Rb₃ICl₂F₆ in C2/m was studied in vdW-DF2 (remark: doubtful: it relaxed to a cell whose proportions differ from the given one's by over 8%), where its V/N equals 27.9 Å³ per atom.
Within DFT-LDA, Ni2AuSn2 in P3m1 (at 12 GPa) is found to have a V/N of 15.2 Å³ per atom.
Within SevenNet-0 (machine-learned potential), BaLaTe₂ (barium lanthanum telluride) in R3̄m (+1% (0001) biaxial strain) is found to have a V/N of 39.5 Å³ per atom.
Within DFT (r2SCAN), hexagonal molybdenum monophosphide is found to have a V/N of 14.4 Å³ per atom. As measured, MoP (P-6m2) has a volume of 14.35 Å³/atom (diffraction).
Al₂Ga₄As₅Sb in P3m1 was studied in B3PW91, where its V/N equals 24.1 Å³ per atom.
As₂OSeS in P1 (-0.8% (010) biaxial strain) was studied in r2SCAN+D3(BJ), where its V/N equals 21.3 Å³ per atom.
AgSbSn in I4mm was studied in hybrid DFT (HSE06) (remark: doubtful: it relaxed to a cell whose proportions differ from the given one's by over 8%), where its V/N equals 24.1 Å³ per atom.
Within DFT (r2SCAN), Zn₂BN₂Cl in C2/c is found to have a V/N of 14.0 Å³ per atom.